Simulation summary

Calculations on OsRe2I9 (space group P21/m) with r²SCAN+rVV10 yield a shear modulus of 8 GPa and a Young's modulus of 21 GPa.
With r²SCAN, we obtain for orthorhombic Ca2GaAlO5 (space group Ima2, No. 46) a shear modulus of 77 GPa and a Young's modulus of 198 GPa.
With r²SCAN, we obtain for Ge11Si5O32 (space group Cmmm) a shear modulus of 169 GPa and a Young's modulus of 419 GPa.
In the lab, MgB2 (P6/mmm) shows a shear modulus of 115.3 GPa (ceramic, resonant ultrasound spectroscopy) and a Young's modulus of 385 GPa (single crystal, 60 mN load, inclusion grains in sintered sample, nanoindentation). Calculations on AlB2-type MgB2 with r²SCAN+rVV10 yield a shear modulus of 129 GPa and a Young's modulus of 302 GPa.